First-principles data

crystal & symmetry & case & theory & volume per atom [Å³/atom] & lab value \\
\hline
rubidium-intercalated graphite (RbC8) & - & at a pressure of 4 GPa & DFT-PBE & 12.7 & - \\
Sc3GaN4 & R-3m & - & DFT-PBE & 11.1 & - \\
ScGaN2 & P3m1, #156 & biaxially strained by +1% in the (11-20) plane & PET-OMAD-S (machine-learned potential) & 12.9 & - \\
L12 TaCo3 & Pm-3m & - & DFT-PBE & 12.0 & volume = 12.36 Å³/atom (diffraction) \\
Pb3GeO4 & Cm, #8 & at a pressure of 3 GPa & rev-vdW-DF2 & 16.7 & - \\
SrCaRu2O6 & Imm2, #44 & uniaxially strained by +0.75% along [100] & DFT (r2SCAN) & 11.9 & - \\
InAlO3 & Cm, #8 & - & DFT-PBE & 11.6 & - \\
NaAgIn2S4 & C2/m, #12 & - & PET-MAD-S 1.6+D3(BJ) (machine-learned potential) & 20.3 & - \\